Simulation summary

Within r2SCAN, Ni3Sn-type Mg₀.₇₅Cd₀.₂₅ is found to have a theoretical density of 3.62 g/cm^3, a decomposition energy ΔE_d (compound minus competing phases) of -12 meV/atom, a cohesive energy per atom of 1.64 eV atom⁻¹ and a DOS at E_F of 0.28 per eV per atom.
Within r²SCAN+rVV10, Zn₃BeSe₄ (space group #215) is found to have a magnetic moment per atom of 0.00 μ_B/atom.
Within r2SCAN, CeAlSi₂ (space group #164) (remark: the magnetic order is undecided) is found to have a site magnetic moment (max.) of 0.90 μB, a saturation magnetic polarisation J_s of 0.14 T, a modulus of the electron spin polarization P(E_F) of 26 % and an E(lowest non-FM order) − E(FM) of 0.0 meV per magnetic atom.
Within r2SCAN, Cs2PbF6 (space group P-3m1) is found to have a static dielectric constant of 6.8.
Within r2SCAN, ThPt₂Si₂ (space group #129) is found to have a theoretical density of 12.56 g/cm^3, a decomposition energy ΔE_d (compound minus competing phases) of -110 meV/atom, a cohesive energy per atom of 6.52 eV atom⁻¹ and a DOS at E_F of 0.29 per eV per atom.
Cr₃RhN (space group #221) was studied in r2SCAN, where its magnetic moment per atom equals 0.00 μ_B/atom.
L12 hafnium trialuminide was studied in PBEsol, quasi-harmonic to first order, where its DFT-PBEsol average linear TEC in the range 300–1000 K equals 12.6 ×10⁻⁶ K⁻¹, its α_L (directional mean, 300 K, PBEsol) equals 11.7 ×10⁻⁶ K⁻¹ and its average Grüneisen parameter at 300 K (PBEsol) equals 1.67.
Within r2SCAN, LiAlSi (space group #216) is found to have an average volume per atom of 17.3 A^3/atom. As measured, LiAlSi (F-43m) has a volume of 17.38 Å³/atom (diffraction).
Within HSE06+D3, LiCdSb (space group F-43m) is found to have a heat of formation of -0.44 eV atom⁻¹.
Within G0W0 with spin-orbit coupling, TlLaSe₂ (space group #166) is found to have a computed energy gap of 2.40 eV.
YAgCdP₂ (space group #156) was studied in BEEF-vdW, where its computed energy gap equals 0.72 eV.
K₂Mg(CO₃)₂ (potassium magnesium carbonate) (space group #166) (temperature: 300) was studied in PBEsol, where its maximum directional κ_lat at T = 300 K from the phonon BTE with PBEsol force constants equals 2.12 W/m-K, its PBEsol Boltzmann-transport lattice thermal conductivity κ_l along the lowest-κ direction at 300 K equals 1.12 W/m-K, its PBEsol-BTE phonon thermal conductivity anisotropy factor (maximum/minimum) at T = 300 K equals 1.90, its average lattice thermal conductivity of the isotopically pure crystal at 300 K (BTE, PBEsol) equals 1.79 W/m-K, its PBEsol-BTE average phonon linewidth normalized by frequency at 300 K equals 5.0 % and its mean free path at which the normalised cumulative κ_ph reaches 0.5 at 300 K in PBEsol BTE calculations equals 3.2 nm.
scheelite-type barium molybdate (space group #88) was studied in r2SCAN, where its effective hole mass m_h* along the direction of largest mass equals 9.50 m₀, its splitting between the top two valence bands at the VBM equals 0.00 eV, its smallest splitting between the lowest and next conduction bands near the conduction band minimum equals 0.00 eV and its closest approach in energy of the top valence band to the next lower band around the VBM equals 0.00 eV.
SrNiH₃ (space group #221) was studied in r2SCAN, where its average volume per atom equals 9.8 A^3/atom.
Within r²SCAN+D4, ScOI (scandium oxyiodide) (space group #12) is found to have an average volume per atom of 22.5 A^3/atom.
Within r²SCAN+rVV10, RbCu₂TaTe₄ (space group #40) is found to have a theoretical density of 6.08 g/cm^3, a decomposition energy ΔE_d (compound minus competing phases) of -5 meV/atom and a cohesive energy per atom of 3.96 eV atom⁻¹.
Within r²SCAN+rVV10, ZrRhSb (110) (space group #216) is found to have a VBM depth below vacuum of 4.15 eV.
Within Boltzmann equation in r²SCAN, KLiSe (space group #129) is found to have a r²SCAN-calculated mean κ_ph at 300 K of 3.82 W/m-K.
Within r²SCAN+rVV10, rock-salt SnAs (space group Fm-3m) is found to have a r2SCAN product of volumetric thermal expansion coefficient and isothermal bulk modulus at 300 K of 3.76 MPa/K.
Within r²SCAN+rVV10, KNaTe (space group #194) is found to have a heat of formation of -1.17 eV atom⁻¹.
Within r²SCAN+rVV10, InTe (space group Fm-3m) is found to have a magnetic moment per atom of 0.00 μ_B/atom.
Within HSE06, LaAgCdP₂ (space group #156) is found to have a computed energy gap of 1.17 eV.
Within r²SCAN+rVV10, cubic rubidium lead triiodide is found to have an electron effective mass m* of 0.21 m₀.
Within PET-OMat, CeMgHg₂ (space group #225) is found to have a thermal pressure coefficient at 300 K from a machine-learning potential of 3.09 MPa/K.